Computed values

Ir$_{2}$TiGa [Fm$\bar{3}$m] was studied in rSCAN, where its density of states within about 0.2 eV of the Fermi level equals 1.228 states/eV per atom and its mean Fermi velocity equals 1.937 10⁵ m/s.

CdAu$_{2}$Al [P4/mmm] was studied in MACE-MPA-0 (machine-learned potential) (remark: doubtful: it relaxed to a cell whose proportions differ from the given one's by over 8%), where its shear modulus (Hill average) equals 10.74 GPa, its Young's modulus (Hill average) equals 31.11 GPa, its elastic constant C11 equals 125.5 GPa, its elastic constant C12 equals 75.90 GPa, its elastic constant C13 equals 100.9 GPa and its elastic constant C33 equals 107.1 GPa.

Within PET-MAD-S 1.6 (machine-learned potential), Zr$_{6}$Ga$_{2}$P [P$\bar{6}$2m] (remark: without LO-TO splitting) is found to have a top optical phonon of 356 cm⁻¹.

Within DFT-HSE06, FeSi-type RuSi ((111) plane strained biaxially by -3%, remaining dimensions unchanged) (remark: doubtful) is found to have a calculated band gap of 0.55 eV. As measured, unstrained RuSi (P213) has a band gap of 0.26 eV (electrical transport).

Within DFT-r2SCAN, Ta3W6Ti2Nb [Immm] is found to have an energy of formation of -0.02 eV per atom.

Li$_{2}$RhO$_{2}$F [P$\bar{3}$m1] was studied in SevenNet-0 (machine-learned potential), where its elastic constant C44 equals 17.77 GPa, its Poisson's ratio (Hill average) equals 0.388, its longitudinal speed of sound in a polycrystal equals 5.141 km/s, its transverse speed of sound in a polycrystal equals 2.199 km/s and its elastic Debye temperature equals 347.3 K.

D022 NbAl$_{3}$ (uniaxial strain ∥ [100]: -0.5%) was studied in DFT-PBEsol, where its volume equals 15.6 Å³ per atom.

Within DFT-r2SCAN, ordered Ga$_{0.25}$Al$_{0.75}$N [Pmn2$_{1}$] is found to have a volume of 10.6 Å³ per atom.

Within DFT-PBEsol, MgAl$_{3}$O [Pm$\bar{3}$m] (remark: without LO-TO splitting) is found to have a top optical phonon of 242 cm⁻¹.

Within PET-OMat-S+D3(BJ) (machine-learned potential), ScBr$_{2}$Cl [C2/m] is found to have a shear modulus (Hill average) of 7.23 GPa, a Young's modulus (Hill average) of 18.48 GPa, a highest zone-centre vibration of the computed cell of 318.4 cm⁻¹ and a Poisson's ratio (Hill average) of 0.278.

NbNi$_{4}$Ga [C2/m] was studied in DFT-HSE06 (remark: doubtful: it relaxed to a cell whose proportions differ from the given one's by over 8%), where its lowest optical phonon at the zone centre (negative if imaginary) equals 105.0 cm⁻¹.

FrRbAg$_{2}$Te$_{2}$ [P$\bar{3}$m1] was studied in r2SCAN+SOC, where its energy of formation equals -0.75 eV per atom.